| formula | space group | system | measured | theory | result |
|---|---|---|---|---|---|
| Al4TeSe2S | P3m1 | -0.8% uniaxial strain along [1-100] | - | PBE+D3(BJ) | lattice parameter a 3.750 Å; c lattice constant 16.38 Å; crystallographic density Dx 3.527 g/cc; mean NN distance 2.466 Å; minimum first-shell coordination distance d_min of Te 2.601 Å; maximum distance from Te to its first-shell neighbors 2.603 Å |
| Dy4V6Os7 | Im-3m, No. 229 | - | - | PBE | lattice parameter a 8.413 Å |
| ordered Hg0.25Zn0.75S0.5Te0.5 | P3m1, No. 156 | - | - | PBEsol | lattice parameter a 4.094 Å; c lattice constant 13.74 Å; crystallographic density Dx 5.961 g/cc; mean NN distance 2.459 Å |
| trigonal iridium ditelluride | - | +2.25% [11-20] uniaxial strain | unstrained IrTe2 (P-3m1): a = 3.928, c = 5.405 Å (powder), density = 10.3 g/cm³ (X-ray density) | PBE+D3(BJ) | lattice parameter a 3.928 Å; c lattice constant 5.261 Å; crystallographic density Dx 10.40 g/cc; mean NN distance 2.658 Å; minimum first-shell coordination distance d_min of Ir 2.658 Å; maximum distance from Ir to its first-shell neighbors 2.663 Å |
| Sb2STe2 | R3m, No. 160 | external pressure of 1.5 GPa | - | PBE+D3(BJ) | lattice parameter a 4.111 Å; c lattice constant 28.23 Å; crystallographic density Dx 6.399 g/cc; mean NN distance 2.883 Å; minimum first-shell coordination distance d_min of Sb 2.721 Å; maximum distance from Sb to its first-shell neighbors 3.169 Å |
| CaNiBO4 | Ccc2, No. 37 | - | - | PBE+U | lattice parameter a 8.523 Å; cell parameter along the b axis 15.46 Å; c lattice constant 5.814 Å |
| B2 NiAl | Pm-3m | at 8 GPa | NiAl (CsCl type, Pm-3m) at ambient pressure: a = 2.88 Å (298 K); NiAl (Pm-3m) at ambient pressure: density = 5.86 g/cm³ | r2SCAN | lattice parameter a 2.822 Å; crystallographic density Dx 6.328 g/cc; mean NN distance 2.444 Å; minimum first-shell coordination distance d_min of Ni 2.444 Å; maximum distance from Ni to its first-shell neighbors 2.444 Å; ΔV/V0 -4.050 % |
| BaGe | Cmcm | - | a = 5.062, b = 11.954, c = 4.301 Å (X-ray diffraction, on the paper's own axes) | PBE | lattice parameter a 5.096 Å; cell parameter along the b axis 12.23 Å; c lattice constant 4.348 Å; crystallographic density Dx 5.146 g/cc; mean NN distance 3.074 Å; minimum first-shell coordination distance d_min of Ge 2.683 Å |
| SnHfS4 | Cmmm, No. 65 | - | - | PBEsol | lattice parameter a 8.452 Å; cell parameter along the b axis 8.590 Å; c lattice constant 3.718 Å; crystallographic density Dx 5.235 g/cc; mean NN distance 2.498 Å |
| Ti3RuFe4C2 | P4/mbm | - | - | PBE | lattice parameter a 8.833 Å; c lattice constant 2.834 Å |
| CoNiCu | I4mm, No. 107 | - | - | PBEsol | lattice parameter a 2.464 Å; c lattice constant 10.58 Å; crystallographic density Dx 9.367 g/cc; mean NN distance 2.426 Å |
| Sc2InN3 | C2/m, No. 12 | (001) biaxial strain, ε = +1.6% | - | PBE | lattice parameter a 17.03 Å; cell parameter along the b axis 3.292 Å; c lattice constant 5.574 Å; crystallographic density Dx 5.581 g/cc; mean NN distance 2.247 Å; minimum first-shell coordination distance d_min of In 2.295 Å |
| ordered Hg0.5Zn0.5S0.5Se0.5 | P3m1, No. 156 | - | - | PBEsol | lattice parameter a 4.065 Å; c lattice constant 13.37 Å; crystallographic density Dx 6.543 g/cc; mean NN distance 2.444 Å |
| GaAl2N3 | P3m1 | P3m1 order with 17% unlike pairs | - | PBEsol | lattice parameter a 3.136 Å; c lattice constant 15.17 Å; crystallographic density Dx 4.259 g/cc; mean NN distance 1.906 Å |
| ordered Sn0.5Ge0.5Se0.5Te0.5 | Amm2, No. 38 | (001) biaxial strain, ε = -2.25% | - | PBEsol | lattice parameter a 5.786 Å; cell parameter along the b axis 5.811 Å; c lattice constant 17.89 Å; crystallographic density Dx 6.589 g/cc; mean NN distance 2.799 Å; minimum first-shell coordination distance d_min of Se 2.652 Å |
| ScAgC2 | P4/nmm, No. 129 | - | - | PBE | lattice parameter a 3.617 Å; c lattice constant 7.940 Å; crystallographic density Dx 5.653 g/cc; mean NN distance 1.810 Å; minimum first-shell coordination distance d_min of Ag 2.422 Å; maximum distance from Ag to its first-shell neighbors 2.558 Å |